First-principles data

[MACE-MPA-0 (machine-learned potential)] Zr2PtNiGe2 in R3m, rhombohedral (remark: without LO-TO splitting): ω_max(Γ) = 233 cm⁻¹
[PBEsol] CsAuSe3 in C2/c, monoclinic, [001]–[010] shear strain: +1.2% (remark: without LO-TO splitting): ω_max(Γ) = 236 cm⁻¹ [observed: unstrained CsAuSe3 (C2/c): highest zone-centre phonon = 243 cm⁻¹ (powder, far-IR absorption)]
[PBEsol] Co3CuAl2 in P4mm, tetragonal, -3% equibiaxial strain in (001): min. optical phonon freq. at Γ (imag. as negative) = 135.4 cm⁻¹
[HSE06] SrPbS2 in R-3m, rhombohedral: unit-cell parameter a = 4.248 Å, c lattice constant = 20.87 Å, density = 5.481 g/cm^3, average nearest-neighbor distance = 3.004 Å
[HSE06] Zr2PdN in P63/mmc, hexagonal: average DOS within approximately ±0.2 eV of the Fermi level = 0.636 states/eV per atom
[HSE06] Zr2CS MAX phase (remark: doubtful: it includes the strain energy of another functional's geometry): E_form = -1.55 eV/atom
[HSEsol] L12 Fe3Pt in Pm-3m: computed bandgap energy = 0.00 eV
[HISS] Rh4As4Te3S in Cm, monoclinic, at the lattice parameters of Rh4As4Se3S (remark: doubtful): computed bandgap energy = 0.37 eV
[PBEsol] Sn2Si7C in R3m, rhombohedral, +0.75% equibiaxial strain in (0001): min. optical phonon freq. at Γ (imag. as negative) = 47.48 cm⁻¹
[r²SCAN] RbPbIrH6 in P3m1: cell volume per atom = 14.3 Å³ per atom
[PBEsol] CaLaAuCu in F-43m (remark: without LO-TO splitting): ω_max(Γ) = 176 cm⁻¹
[PBEsol] Sn4GeSe6 in C2/m, monoclinic: polycrystalline longitudinal sound velocity = 3.516 km s⁻¹, transverse acoustic velocity v_T in polycrystalline form = 1.864 km s⁻¹, θ_D from the mean sound velocity = 209.7 K
[PBEsol] Cs2MgCdAs2 in P-4m2, tetragonal (remark: without LO-TO splitting): ω_max(Γ) = 255 cm⁻¹
[revPBE0] Cd4SSeTe2 in I-42m, tetragonal: elastic stiffness coefficient c44 = 21.49 GPa, ν (Hill average) = 0.339, polycrystalline longitudinal sound velocity = 3.479 km s⁻¹, transverse acoustic velocity v_T in polycrystalline form = 1.718 km s⁻¹, θ_D from the mean sound velocity = 181.5 K
[PBEsol] TiAg2 in P6/mmm, hexagonal (remark: without LO-TO splitting): ω_max(Γ) = 199 cm⁻¹
[HSE06] B8 MgTe (remark: doubtful: it includes the strain energy of another functional's geometry): ΔE relative to the ZB phase = 50.55 meV atom⁻¹
[BEEF-vdW] CuAu-ordered CuInS2 in P-4m2, tetragonal, +1% biaxial (001) strain at constant perpendicular cell length (remark: without LO-TO splitting): ω_max(Γ) = 272 cm⁻¹ [observed: unstrained CuInS2 (I-42d): highest zone-centre phonon = 328 cm⁻¹ (infrared spectroscopy)]
[r²SCAN] Ca5Au2O8 in I4/mmm, tetragonal: density = 6.098 g/cm^3, average nearest-neighbor distance = 2.137 Å, unit-cell parameter a = 8.010 Å, c lattice constant = 6.132 Å, mean Ca-site bond distance (CN = 8) = 2.531 Å
[HSE06+D3] SeOF2 in P21/m, monoclinic, 1 GPa: min. optical phonon freq. at Γ (imag. as negative) = 58.30 cm⁻¹
[WC] CaMgSe2 in P4/mmm, tetragonal: E_mix (ref. MgSe and CaSe, both Fm-3m) = 53.50 meV atom⁻¹
[N12] ZrAu2Al in Fm-3m, cubic: average DOS within approximately ±0.2 eV of the Fermi level = 0.342 states/eV per atom, Fermi-surface average of v_F = 6.892 10⁵ m/s
[r²SCAN] MoSi2-type Au2Al (remark: doubtful): c lattice constant = 8.824 Å
[PBEsol] A-type La2O3: cell volume per atom = 16.0 Å³ per atom [observed: La2O3 (Ia-3): volume = 18.62 Å³/atom (diffraction)]
[Stillinger-Weber (force field)] Zn2Cd4Te5Se in Cm, monoclinic: cell volume per atom = 30.9 Å³ per atom
[LDA] RbSiH2 in C2, monoclinic: cell volume per atom = 21.4 Å³ per atom
[HSEsol] Ga2B3P5 in Imm2, orthorhombic: computed bandgap energy = 0.79 eV
[MACE-MPA-0 (machine-learned potential)] AgInSTe in Cc: min. optical phonon freq. at Γ (imag. as negative) = 33.42 cm⁻¹
[PBEsol] Pb2BiI in R-3m (remark: without LO-TO splitting): ω_max(Γ) = 84 cm⁻¹
[HSE06] TiGe in Cmcm, on the lattice of ZrGe (remark: without LO-TO splitting): ω_max(Γ) = 256 cm⁻¹
[HSE06] Cd2SnO4 in Pbam: maximum first-shell Sn–neighbour separation r_max = 2.099 Å
[HSE06] Ru2PtAl3 in P2/m, monoclinic: cell volume per atom = 13.4 Å³ per atom
[r²SCAN] In5AlSb3As3 in P3m1, trigonal: cell volume per atom = 30.8 Å³ per atom